Computed values

r2SCAN gives Ca2IrO4 [I41/acd] an average volume per atom of 12.6 Å³ per atom. Experimentally, Ca2IrO4 (P-62m) has a volume of 11.70 Å³/atom (diffraction).